[DFT-r2SCAN] rhombohedral Cr3Te4 in No. 148, keeping the Mo3Te4 lattice: theoretical band gap = 0.0 eV
[HISS] tetragonal Al6Co4IrNi in No. 99: theoretical band gap = 0.0 eV
[optPBE-vdW] tetragonal MnPd6Zn in No. 123: theoretical band gap = 0.0 eV
[DFT-HSE06] rhombohedral Cd2SSe in No. 166, strained +1.5% in shear between [1-100] and [11-20]: theoretical band gap = 0.6 eV
[DFT (LDA)] GaIn3P2Sb2 in Pm: theoretical band gap = 0.0 eV
[r2SCAN-L] tetragonal CoGe3La in No. 107, +2% biaxial (001) strain at constant perpendicular cell length: theoretical band gap = 0.0 eV [observed: unstrained CoGe3La (I4mm): band gap = 0 eV (a metal, no gap)]
[DFT-HSE06] tetragonal O4Pb2Ti in No. 139: theoretical band gap = 2.5 eV
[DFT-HSE06] tetragonal BaNiSn3 in No. 107: theoretical band gap = 0.0 eV
[DFT-HSE06] tetragonal LuMg5 in No. 123: theoretical band gap = 0.0 eV
[AM05] CaSnO3 in I4/mcm, on the lattice of SrSnO3: theoretical band gap = 1.8 eV [observed: unstrained CaSnO3 (perovskite, Pnma): optical gap = 4.44 eV]
[DFT (LDA)] orthorhombic phosphorus in No. 67 (remark: doubtful: it relaxed to a cell whose proportions differ from the given one's by over 8%): theoretical band gap = 0.0 eV [observed: P (black phosphorus, Cmce): band gap = 0.31 eV (single crystal, literature experiment)]
[DFT-r2SCAN] tetragonal lithium orthoantimonate in No. 139: theoretical band gap = 2.6 eV
[DFT-HSE06] monoclinic CrOSn2Ti5 in No. 8: theoretical band gap = 0.0 eV
[DFT-HSE06] Cr3Si-type trimolybdenum silicide, -1.5% strain applied along the [001] axis: theoretical band gap = 0.0 eV [observed: unstrained Mo3Si (Pm-3n): band gap = 0 eV (a metal, no gap)]
[DFT-PBEsol] trigonal BaBiO6Pd in No. 149: theoretical band gap = 0.0 eV
[DFT-HSE06] orthorhombic HfSi4W2Zr in No. 47: theoretical band gap = 0.0 eV